Computed values

crystal	space group	case	functional	result	experimental value
trigonal Sn2GeC	P3m1, trigonal	-	PET-MAD-S 1.6 (machine-learned potential)	elastic constant C44 33.40 GPa	-
monoclinic CoPdGe2	P21, monoclinic	using the RuPdGe2 cell parameters	DFT-PBEsol	mean distance to the nearest neighbour 2.387 Å; mean distance from the Co site to its 13 nearest neighbours 2.777 Å	-
h-BN	-	ε_biax = -1% in the (0001) plane	rev-vdW-DF2	theoretical smallest direct gap 3.601 eV	BN (hexagonal (layered), P63/mmc): smallest direct gap 6.42 eV (film, 300 K, photocurrent excitation spectroscopy)
orthorhombic RuPtPdNi	Pmmm, orthorhombic	-	DFT-PBE	density of states within about 0.2 eV of the Fermi level 1.500 states/eV per atom; mean Fermi velocity 3.039 10⁵ m/s	-